Simulation summary

Sr2SbVO6 [P4/mmm, tetragonal] | PBEsol | V/N: 13 Å³/atom
MnSnO3 (manganese metastannate) [R3c, rhombohedral], -1.5% biaxial strain in the (0001) plane | rigid-ion Morse (force field) | V/N: 12 Å³/atom; vs measured: unstrained MnSnO3 (R-3): volume 12.02 Å³/atom (diffraction)